{"compound": "Ti2AlC MAX phase", "method": "AM05", "net magnetic moment [μB/atom]": 0.0}
{"compound": "fayalite (Fe2SiO4)", "method": "B3LYP", "remark": "in its own antiferromagnetic order", "net magnetic moment [μB/atom]": 0.0}
{"compound": "delta3-MoN", "method": "PBE+D3", "net magnetic moment [μB/atom]": 0.0}
{"compound": "3R-CuFeO2", "experiment": "saturation moment per atom 1.25 μB (delafossite, rhombohedral, powder, in a saturating field, 8 K, pulsed-field magnetization)", "method": "PBE+D3", "remark": "in its own antiferromagnetic order", "net magnetic moment [μB/atom]": 0.0}
{"compound": "NaYbS2", "space_group": "R-3m", "experiment": "saturation moment per atom 0.4 μB (in a saturating field, in the basal plane, high-field magnetization)", "method": "vdW-DF2", "net magnetic moment [μB/atom]": 0.2}
{"compound": "Heusler Rh2MnSn", "space_group": "Fm-3m, cubic", "experiment": "saturation moment per atom 0.775 μB (Heusler, 5 K)", "method": "r2SCAN+D3", "net magnetic moment [μB/atom]": 1.3}
{"compound": "szomolnokite (FeSO4·H2O)", "space_group": "C2/c, monoclinic", "method": "r2SCAN+rVV10", "remark": "in its own antiferromagnetic order", "net magnetic moment [μB/atom]": 0.0}
{"compound": "LuFe2O4", "space_group": "R-3m, rhombohedral", "experiment": "saturation moment per atom 0.4143 μB (charge-ordered layered rhombohedral-derived, magnetisation)", "method": "GGA-PBEsol", "remark": "in its own antiferromagnetic order", "net magnetic moment [μB/atom]": 0.0}
{"compound": "scheelite-type LiGdF4", "method": "HSE06+D3", "remark": "in its own antiferromagnetic order", "net magnetic moment [μB/atom]": 0.0}
{"compound": "Er-211 (BaEr2CuO5)", "method": "HSEsol", "remark": "in its own antiferromagnetic order; 4f moments left out", "net magnetic moment [μB/atom]": 0.0}
{"compound": "heazlewoodite (Ni3S2)", "method": "BLYP", "net magnetic moment [μB/atom]": 0.0}
{"compound": "MnNi", "space_group": "P4/mmm", "method": "B3LYP", "net magnetic moment [μB/atom]": 2.5}
{"compound": "hcp Gd", "space_group": "P63/mmc", "experiment": "saturation moment per atom 7.55 μB (0 K)", "method": "vdW-DF-cx", "remark": "in its own antiferromagnetic order", "net magnetic moment [μB/atom]": 0.0}
{"compound": "L21 Co2FeGa", "experiment": "saturation moment per atom 1.29 μB (at 4.2 or 5 K)", "method": "B3LYP", "net magnetic moment [μB/atom]": 1.2}
{"compound": "FeSb2O4", "space_group": "P42/mbc, tetragonal", "method": "vdW-DF-cx", "remark": "in its own antiferromagnetic order", "net magnetic moment [μB/atom]": 0.0}
{"compound": "K3GdF6", "space_group": "P21/c, monoclinic", "method": "BEEF-vdW", "net magnetic moment [μB/atom]": 0.7}
{"compound": "A15 V3Si", "space_group": "Pm-3n, cubic", "method": "r²SCAN", "net magnetic moment [μB/atom]": 0.2}
{"compound": "filled skutterudite LaFe4Sb12", "method": "PBE+D3", "net magnetic moment [μB/atom]": 0.1}
{"compound": "BaSm2CuO5", "space_group": "Pnma", "method": "revPBE", "remark": "in its own antiferromagnetic order; 4f moments left out", "net magnetic moment [μB/atom]": 0.0}
{"compound": "zincochromite (ZnCr2O4)", "method": "PBE+D3", "remark": "in its own antiferromagnetic order", "net magnetic moment [μB/atom]": 0.0}
{"compound": "Mn3Si", "space_group": "Fm-3m", "method": "optB86b-vdW", "remark": "in its own antiferromagnetic order", "net magnetic moment [μB/atom]": 0.0}
{"compound": "CuHg(SeO3)2", "space_group": "P21/c, monoclinic", "method": "optB86b-vdW", "remark": "in its own antiferromagnetic order", "net magnetic moment [μB/atom]": 0.0}
{"compound": "CaCu5-type LaNi5", "space_group": "P6/mmm, hexagonal", "method": "r2SCAN+D3", "net magnetic moment [μB/atom]": 0.3}
{"compound": "NbCo3", "space_group": "P63mc", "experiment": "NbCo3 (C15, Fd-3m): saturation moment per atom 0.128 μB", "method": "BLYP", "net magnetic moment [μB/atom]": 0.6}